Simulation summary

With GGA-PBEsol, we obtain for 6H-SiC (space group P6_3mc, No. 186) (relaxed from P63mc polymorph 2) (remark: doubtful: it includes the strain energy of another functional's geometry) an E − E(P3m1) of -541.1 meV atom⁻¹.
Calculations on Ru3Pt (space group Imm2, No. 44) ((001) in-plane biaxial strain of +1.5%) with GGA-PBE yield a near-Fermi-level density of states (DOS, window half-width ≈ 0.2 eV) of 1.200 states/eV per atom, an average Fermi velocity of 3.622 10⁵ m/s and an average of the two in-plane principal stresses (tension taken as positive) of 8.050 GPa.
Experiment gives MoSSe (P3m1) an optical gap of 1.68 eV (film, 1 layer, photoluminescence). With PW91, we obtain for 3R-MoSSe a calculated band gap of 0.7 eV.
With PET-MAD-S 1.6 (machine-learned potential), we obtain for TaVSe5 (space group I4mm, No. 107) a volume of 37 Å³ per atom.
Calculations on α-Ti with PET-OMAD-S (machine-learned potential) (remark: without LO-TO splitting) yield a top zone-centre optical mode of 228 1/cm.
In the lab, Ni3Fe (Pm-3m) shows a = 3.555 Å (L1_2). With GGA-PBEsol, we obtain for awaruite (Ni3Fe) a crystallographic density Dx of 9.087 g/cm³, an average nearest-neighbor distance of 2.465 Å, a lattice parameter a of 3.487 Å and a shortest interatomic distance involving Ni of 2.465 Å.
Calculations on SiO2 (space group P6222) (+2% uniaxial strain along [0001], other dimensions held) with r2SCAN meta-GGA (remark: doubtful) yield a harmonic mean of the directional hole effective masses of 2.803 m_e.
With PET-OMat-S (machine-learned potential), we obtain for Al3PAs2 (space group C2221) a B0 of 72 GPa.
Calculations on LiInSn2O6 (space group Pmm2) with GGA-PBEsol yield a calculated band gap of 0.9 eV.
Calculations on PdAu2Cu3Sn2 (space group Pm, No. 6) with PET-OMat-S (machine-learned potential) (remark: without LO-TO splitting) yield a top zone-centre optical mode of 183 1/cm.
With GGA-PBEsol, we obtain for Mn2CuSSe2 (space group P3m1, No. 156) a volume of 16 Å³ per atom.
Calculations on H2CdSiO4 (space group Pm, No. 6) with DFT-LDA yield an effective mass of electrons of 0.35 m_e.
With DFT-LDA, we obtain for Hf2ZrMoC4 (space group C2/m) (remark: doubtful: it includes the strain energy of another functional's geometry) a formation energy per atom of -0.7 eV/atom.
Calculations on Pd2SeTe (space group P-6m2) with PET-OMAD-S (machine-learned potential) yield a B0 of 119 GPa.
In the lab, KLaTiO4 (P4/nmm) shows a volume of 14.20 Å³/atom (298 K, diffraction). With SevenNet-l3i5 (machine-learned potential), we obtain for KLaTiO4 (space group I4mm) a volume of 14 Å³ per atom.
Experimentally, BN (hexagonal, AA' stacking, P63/mmc) has a highest zone-centre phonon of 1366 cm⁻¹ (Raman spectroscopy). Calculations on wurtzite BN with r2SCAN meta-GGA (remark: without LO-TO splitting) yield a top zone-centre optical mode of 1145 1/cm.
As measured, unstrained Cs3AlF6 (Fm-3m) has a volume of 20.26 Å³/atom (diffraction). With GGA-PBEsol, we obtain for cubic Cs3AlF6 (space group Fm-3m, No. 225) (uniaxial strain ∥ [110]: +1%) a volume of 20 Å³ per atom.
Calculations on PbAl2HfO6 (space group P4/mmm) (at 6 GPa) with mBJ yield an effective mass of electrons of 0.63 m_e.
In the lab, CuZn (Pm-3m) shows a volume of 12.77 Å³/atom (diffraction). With r2SCAN meta-GGA, we obtain for beta′-CuZn a volume of 13 Å³ per atom.
With MACE-MPA-0 (machine-learned potential), we obtain for CeMoSi (space group P4/nmm) (remark: without LO-TO splitting) a top zone-centre optical mode of 324 1/cm.
With HSE06@PBE, we obtain for a freestanding sheet of Ge2PBr a calculated Eg (direct) of 1.818 eV.
Calculations on Sn6Ge3Si (space group R3m) (+0.8% biaxial strain in the (0001) plane) with PBE+SOC yield a near-Fermi-level density of states (DOS, window half-width ≈ 0.2 eV) of 0.120 states/eV per atom.
Calculations on KSn2Br5 (space group I4/mcm) with r2SCAN meta-GGA yield a calculated Eg (direct) of 2.817 eV.
With GGA-PBEsol, we obtain for GePbCSn (space group P3m1, No. 156) a lattice parameter a of 3.987 Å, a lattice constant c of 6.735 Å, a crystallographic density Dx of 7.354 g/cm³, an average nearest-neighbor distance of 2.337 Å, a shortest Ge–X distance (X in the first shell) of 2.567 Å and a maximum distance from Ge to its first-shell neighbors of 2.733 Å.
With GGA-PBEsol, we obtain for CaRu2PAs (space group I4mm, No. 107) a formation energy per atom of -0.8 eV/atom.
Calculations on ordered Hg0.5Zn0.5Te (space group R3m, No. 160) with PBE+D3(BJ)+U (remark: doubtful: so small a gap may close between the k-points) yield a calculated band gap of 0.1 eV.
With GGA-PBEsol, we obtain for Fe5Co3 (space group C2/m, No. 12) ((001) in-plane biaxial strain of +1.2%) a lattice parameter a of 4.914 Å, a lattice parameter b of 8.005 Å, a lattice constant c of 4.585 Å, a crystallographic density Dx of 8.515 g/cm³, an average nearest-neighbor distance of 2.413 Å and a shortest Fe–X distance (X in the first shell) of 2.410 Å.
Calculations on BiSbTe2 (space group P3m1) with PBE+D3(BJ) yield a lattice parameter a of 4.363 Å, a lattice constant c of 23.58 Å, a crystallographic density Dx of 7.507 g/cm³, an average nearest-neighbor distance of 3.059 Å, a shortest Te–X distance (X in the first shell) of 3.015 Å and a maximum distance from Te to its first-shell neighbors of 3.415 Å.
With GGA-PBE, we obtain for TiInN2 (space group C2/m, No. 12) (uniaxial strain ∥ [010]: +0.5%) a near-Fermi-level density of states (DOS, window half-width ≈ 0.2 eV) of 0.423 states/eV per atom, a strain energy of 0.259 meV atom⁻¹ and a uniaxial stress (tension positive) of 1.528 GPa.
Calculations on Zr2CuSe4 (space group Fd-3m) (+1% biaxial strain in the (110) plane) with GGA-PBEsol yield a crystallographic density Dx of 5.893 g/cm³, an average nearest-neighbor distance of 2.455 Å, a shortest Se–X distance (X in the first shell) of 2.358 Å, a maximum distance from Se to its first-shell neighbors of 2.359 Å and an out-of-plane strain ε⊥ for the (110) orientation of -1.145 %.
Calculations on SrHfP2 (space group R-3m, No. 166) (pressure: 1 GPa) with GGA-PBEsol yield a lattice parameter a of 3.835 Å, a lattice constant c of 20.35 Å, a crystallographic density Dx of 6.304 g/cm³, an average nearest-neighbor distance of 2.716 Å, a shortest Hf–X distance (X in the first shell) of 2.635 Å and a maximum distance from Hf to its first-shell neighbors of 2.635 Å.
With PBE+U, we obtain for KVTeO4 (space group P6_3, No. 173) a magnetization M of 0.3 μB/atom.